Computed values

InAlPAs (No. 25); PBEsol; calculated smallest direct gap 1.028 eV
indium monophosphide; PBE+D3(BJ); calculated smallest direct gap 0.560 eV [experiment: band gap 1.34 eV (zinc blende, 300 K)]
AgTaO3 (R-3c); LDA; volume 11.6 Å³/atom [experiment: AgTaO3 (R3c): volume 12.10 Å³/atom (diffraction)]
rocksalt yttrium monoarsenide; BLYP; bulk modulus 70 GPa
Cd5HgTe6 (No. 156); Stillinger-Weber (force field); volume 33.9 Å³/atom
HfZr3S8 (No. 1), ε_[100] = -2.4%, uniaxial; HSE06@PBE; calculated band gap 1.60 eV
TaAl (No. 221); PBE; volume 16.8 Å³/atom
WMo3Se8 (No. 25), strained +3.6% in shear between [100] and [010]; PBE; calculated smallest direct gap 1.065 eV
CoCu3 (No. 65); MEAM (force field) (remark: without LO-TO splitting); highest zone-center phonon 232 cm-1
zirconium(III) nitride (No. 194), -1.5% biaxial strain parallel to (0001); PET-OMAD-S (machine-learned potential); volume 11.5 Å³/atom [experiment: unstrained ZrN (Fm-3m): volume 11.99 Å³/atom (diffraction)]
CaF2-type platinum dialuminide, +1% biaxial strain parallel to (001); PBEsol; lowest optical phonon at the zone centre (negative if imaginary) 235.7 cm⁻¹
InHfN2F (No. 187); PBE; formation energy -0.83 eV/atom